Benchmark for Tl2TeI6 (P21/c)

### Band gap
| source | value | notes |
|---|---|---|
| BEEF-vdW | 1.72 eV | calculated |
| r2SCANh, on the r2SCAN+rVV10 structure | 2.13 eV | calculated |
| vdW-DF-cx | 1.39 eV | calculated |
| HSE06 hybrid DFT | 2.06 eV | calculated |
| DD-r2SCANH with spin-orbit coupling, on the r2SCAN+rVV10 structure | 2.11 eV | calculated |
| DFT (PBEsol) | 1.41 eV | calculated |
| PBE0 | 3.00 eV | calculated |
| PBE0, on the r2SCAN+rVV10 structure | 2.68 eV | calculated |
| vdW-DF3-opt2 | 1.37 eV | calculated |
| r2SCAN meta-GGA | 1.82 eV | calculated |
| r2SCAN0 | 3.02 eV | calculated |
| r2SCAN+D4 | 1.76 eV | calculated |
| DFT (PBE) | 1.68 eV | calculated |
| HISS, on the r2SCAN+rVV10 structure | 2.24 eV | calculated |
| lab | 1.47 eV | optical gap, optical |

### Volume
| source | value | notes |
|---|---|---|
| LAK | 44.39 Å³/atom | calculated |
| r2SCAN meta-GGA | 42.4 Å³/atom | calculated |
| DFT-LDA | 36.59 Å³/atom | calculated |
| PBE0 | 43.64 Å³/atom | calculated |
| vdW-DF2 | 46.22 Å³/atom | calculated |
| AM05 | 42.34 Å³/atom | calculated |
| HSE06+D3 | 38.3 Å³/atom | calculated |
| DFT (PBE) | 44.44 Å³/atom | calculated |
| PBE+D3 | 39.78 Å³/atom | calculated |
| r2SCAN+rVV10 | 40.07 Å³/atom | calculated |
| HSE06 hybrid DFT | 42.15 Å³/atom | calculated |
| DFT (PBEsol) | 38.96 Å³/atom | calculated |
| r2SCAN0 | 42.3 Å³/atom | calculated |
| MS2 | 41.53 Å³/atom | calculated |
| lab | 40.12 Å³/atom | diffraction |